Calculated properties

crystal, symmetry, method, net magnetic moment μ [μ_B/atom], experiment
B2HgO4, "C2/c, monoclinic", r²SCAN, 0.00, -
MgPt2Sc, "I4/mmm, tetragonal", r²SCAN, 0.00, -
BH4KO4, "I-4, tetragonal", r²SCAN+rVV10, 0.00, -
strontium iron molybdate, "P2_1/c, monoclinic", r²SCAN+U, 0.40, "Sr2FeMoO6 (double perovskite, I4/m): saturation moment per atom = 0.39 μB (highly B-site ordered sample, highest value obtained)"
P12Rh4Sr, "Im-3, cubic", PBE, 0.00, -
B1 lead(II) selenide, -, PBE, 0.00, -
scandium arsenate, "P2/c, monoclinic", r²SCAN, 0.00, -
LiMnO6Si2, "C2/c, monoclinic", r²SCAN+U+rVV10, 0.00, -
Rh2SnTe2, "P6_3/mmc, hexagonal", r²SCAN+rVV10, 0.00, -
LiBaVO4, P63, r²SCAN, 0.00, -
rhenium sesquioxide, "R-3c, rhombohedral", PBE, 0.00, -
Li11Mn2O7, P1, PBE, 0.00, -
Fe3Co, P4/mmm, r²SCAN, 2.47, "Fe0.75Co0.25 (alloy, Im-3m): saturation moment per atom = 2.45 μB (magnetization)"
BiSe3W, "P2_1, monoclinic", PBE, 0.00, -
Sr2GaAsO6, Fm-3m, r²SCAN, 0.00, -
NaSbSe2, "R-3m, rhombohedral", r²SCAN, 0.00, -
BiHfLiO, "P4/nmm, tetragonal", HSE06, 0.00, -
O12Ru2Sr3Tc2, "P-4, tetragonal", r²SCAN, 0.00, -
Cs2F6InTl, "Fm-3m, cubic", r²SCAN+rVV10, 0.00, -
Fe6Ge6Ta, "P6/mmm, hexagonal", PBE, 0.00, -
Ba2Hf3O8, I-4m2, r²SCANh, 0.00, -
lithium magnesium borate, "P-1, triclinic", HSE06, 0.00, -
Ir2Pu, "Fd-3m, cubic", r²SCAN, 0.00, -
Tc3W, "P6_3/mmc, hexagonal", r²SCAN, 0.00, -
HfLi2O4V, "P-1, triclinic", r²SCAN, 0.00, -
IrMgMnSn, "F-43m, cubic", r²SCAN, 1.00, -
Cl6Cs2KMo, "Fm-3m, cubic", r²SCAN+U+rVV10, 0.00, -
GaNi8V, "P4/m, tetragonal", r²SCAN+rVV10, 0.00, -
MgSiTe3, "Pcca, orthorhombic", r²SCAN+rVV10, 0.00, -
manganese selenite, "R-3, rhombohedral", r²SCAN+U, 0.00, -
Li2MnSiO4, I-4, r²SCAN+U, 0.00, -
Ba2BiO6Tl, "R-3, rhombohedral", r²SCAN, 0.00, -